Calculations on NiLaAs2 (P4/nmm) with DFT-HSE06 yield a D(E) averaged from about 0.2 eV below to about 0.2 eV above E_F of 0.400 states/eV per atom. With r2SCAN+D3(BJ), we obtain for In4Sc2Te3S5 (Pm) (applied [100]–[010] shear of +2.25%) a D(E) averaged from about 0.4 eV below to about 0.4 eV above E_F of 0.309 states/eV per atom, a strain energy of 0.894 meV atom⁻¹ and a shear stress σ_s of 0.459 GPa. Calculations on Al5NiWTi (P2) with rSCAN yield a D(E) averaged from about 0.2 eV below to about 0.2 eV above E_F of 0.566 states/eV per atom. Experimentally, Rh3W (P63/mmc) has a volume of 14.00 Å³/atom (diffraction). With vdW-DF-cx, we obtain for Rh3W (P6_3/mmc) a V/N of 14.0 Å³/atom. With DFT-HSE06, we obtain for TiSi2C3 (Cmc2_1) a computed energy gap of 2.25 eV. Calculations on Fe2NbV3 (P4/mmm) with DFT-r2SCAN (remark: doubtful) yield a calculated density of 7.135 g/cm³, a mean NN distance of 2.596 angstrom, an a of 3.013 angstrom, a unit cell dimension c of 9.162 angstrom and an average distance from the V site to its first coordination shell of 2.577 angstrom. With MACE-MPA-0+D3(BJ) (machine-learned potential), we obtain for Cd3MnMg4S4Te4 (Cm) (+3% [010] uniaxial strain) a V/N of 28.4 Å³/atom. With HSE06+D3, we obtain for Hf3Br2Cl4 (P3m1) a calculated density of 6.894 g/cm³, a mean NN distance of 2.607 angstrom, an a of 3.355 angstrom and an average distance from the Hf site to its 6 nearest neighbors of 2.607 angstrom.